Computed values

compound & space group & system & measured & functional & result \\
\hline
Sn$_2$BiTaO$_6$ & Amm2 & - & - & DFT (PBEsol) & density ρ 7.436 g/cm^3; ⟨d$_{NN}$⟩ 2.043 angstrom; unit-cell edge length a 7.970 angstrom; unit-cell edge length b 6.492 angstrom; unit-cell edge length c 6.244 angstrom; Sn-site bond length averaged over the 3 nearest neighbours 2.216 angstrom \\
Hf$_4$CN$_2$ & Cmme & pressure: 10 GPa & - & PW91 & density of states within about 0.4 eV of the Fermi energy 0.467 states/eV per atom \\
CoCuAl$_2$ & P-6m2 & - & - & RPBE & total magnetic moment per atom 0.21 μB per atom \\
wurtzite ZnSe & - & (0001)-plane biaxial strain: -1.5% & unstrained ZnSe (P63mc): volume = 22.39 Å³/atom (diffraction) & Stillinger-Weber (force field) & volume 22.4 Å^3/atom \\
In$_2$AlP$_2$Sb & I-4m2 & +1.5% equibiaxial strain in (001), other strain components zero & - & DFT (PBE) & frequency of the lowest Γ-point optical mode (negative values denote imaginary frequencies) 44.44 1/cm \\
PbNb$_2$O$_6$ & R3 & - & - & GLLB-SC & average electron effective mass 4.50 m_e \\
Al$_4$P$_2$AsSb & Pm & - & - & PET-OMat-S+D3(BJ) (machine-learned potential) & frequency of the lowest Γ-point optical mode (negative values denote imaginary frequencies) 38.68 1/cm \\
LiCaGaAs$_2$ & P3m1 & (0001)-plane biaxial strain: -3.6% & - & SevenNet-l3i5+D3(BJ) (machine-learned potential) & volume 19.6 Å^3/atom \\